First-principles data

VSi [Amm2], (010) surface, 9.0 Å thick film; PBE; work function Φ 4.08 eV
PbSeO3 [P21/m], sheet, 2 layers; r2SCAN+rVV10; cleavage energy 0.90 J m⁻²
CaBi₂ [Cmcm]; PBEsol; ΔEf -0.59 eV per atom
TiMo [P2₁/m], (001) surface, 15.2 Å thick film; PET-MAD-S 1.6 (machine-learned potential); specific surface energy 2.65 J m⁻²
InB₂P₂As [I4̄m2]; PBEsol; lattice parameter a 3.488 Å; c lattice constant 15.91 Å
Ga2SeS, neutral S vacancy in a sheet, 36-atom cell; HSE06 (remark: doubtful: the k-mesh, or the interpolation on it, may be too coarse); E_vac − E_CBM 4.63 eV
NbSiAs [P4/nmm], (100) surface, 8.8 Å film; PBE; mean NN distance 2.585 Å; slab thickness between the outermost nuclei 7.008 Å; smallest interatomic separation 2.452 Å
GeBiSbSe₄, 2D sheet; PBEsol; lattice parameter a 3.989 Å; thickness t measured between outermost atomic centres 10.35 Å
ordered Rh₂Sb₀.₅As₀.₅ [R3̄m], P_As center, 14.3% P doping; PBE; density of states within about 0.4 eV of the Fermi energy 0.422 states/eV per atom
zinc-blende GaAs [F-43m], (110) surface, 8.1 Å film; PBE; E_vac − E_CBM 3.88 eV; vs measured: electron affinity 4.07 eV (single crystal, (110) face, photoelectric threshold minus gap)
TaS₂, 2D sheet; WC (remark: doubtful); density of states within about 0.4 eV of the Fermi energy 0.606 states/eV per atom
ThCr2Si2-type BaZn₂P₂, (100) surface, 7.9 Å thick film; AM05; ionization energy 3.62 eV; vs measured: BaZn2P2 (I4/mmm): ionisation energy 4.9 eV (powder, photoelectron yield spectroscopy)
Ga₆P₅As [C2], (100) surface, 5.9 Å thick film; PBE; calculated lowest direct band-gap energy E_dir 0.402 eV
Sc₂S₂Se [I4̄m2], (100) surface, 5.7 Å thick film; PBE (remark: doubtful: it includes the strain energy of another functional's geometry); specific surface energy 0.49 J m⁻²
LaCo₂GeSi [I4mm], (100) surface, 4.0 Å thick film; PBE; work function Φ 3.82 eV
YNbO₄ [P2₁], (100) surface, 10.4 Å thick film; PBE0@PBE; E_vac − E_CBM 2.89 eV
Mg₃SSeTe [P3m1], (112̄0) surface, 8.5 Å thick film; PBEsol; specific surface energy 0.41 J m⁻²
HfGeZrTiO8 [P2]; PBE; E_mix (ref. Hf₂ZrTiO₈ and Ge₂ZrTiO₈, both C222) 7.452 meV/atom
GeBiSbTe₄ [R3m], 2D sheet, 2-layer slab; r2SCAN (remark: doubtful: the gap is so narrow that the bands may be crossed or inverted); calculated band gap 0.03 eV; vs measured: bulk GeBiSbTe4 (trigonal, R-3m): band gap 0.2 eV
KLiZnS₂ [I4̄m2], (100) surface, 3.9 Å thick film; PBE; E_vac − E_CBM 2.18 eV
ordered K₀.₇₅Li₀.₂₅NbO₃ [R3m]; PBEsol; mass density 4.495 g cm⁻³; mean NN distance 2.029 Å; lattice parameter a 5.622 Å; c lattice constant 27.85 Å; average distance between Li and its 6 nearest neighbours 2.486 Å; average distance between K and its 6 nearest neighbours 2.775 Å
AcH2 [Fm-3m], (111) surface, 13.5 Å film; LDA (remark: doubtful: it includes the strain energy of another functional's geometry); specific surface energy 0.73 J m⁻²
ordered Zr₀.₅Ti₀.₅C [R3̄m]; PBEsol; lattice parameter a 3.181 Å; c lattice constant 15.49 Å
Na₃CuO₂ [R3̄c], Pt_Cu center, on 1 of 4 sublattice sites; PBEsol+U; net spin magnetic moment per cell 1 μB; largest on-site spin moment 0.527 μB
MoCrS₂Se₂ [P3m1]; MACE-MPA-0+D3(BJ) (machine-learned potential); elastic stiffness constant C44 1.68 GPa; Poisson's ratio (Voigt–Reuss–Hill average) 0.322
MnP-type PtGe [Pnma]; r2SCAN; V/N 16.4 Å³/atom; vs measured: volume 16.08 Å³/atom (diffraction)
ordered Hf₀.₅Zr₀.₅Si [P2₁/m], (010) surface, 5.7 Å thick film; PBE; specific surface energy 1.80 J m⁻²
TiVSi₄ [P2₁/m], W_V center, on 1 of 4 sublattice sites; LAK (remark: doubtful: it includes the strain energy of another functional's geometry); substitution energy 1.25 eV
Sn₃S₅Se [P3m1], Bi_S center (site 2 of 5), on 1 of 20 sublattice sites; PBE+D3(BJ) (remark: doubtful); net spin magnetic moment per cell 0.083 μB; largest on-site spin moment 0.016 μB
NiIn₄ [Ccce], (110) surface, 8.3 Å thick film; PBE; work function Φ 3.92 eV
KH [Fm-3m], (110) surface, 7.9 Å film; vdW-DF-C09; ionization energy 3.10 eV
ordered Ba₀.₅Sr₀.₅Cl₂ [P4/mmm], Cs_Ba center, 25% Cs doping; r2SCAN; calculated largest energy gap near the Fermi level 5.596 eV; calculated HOMO-LUMO energy gap ΔEHL 0.000 eV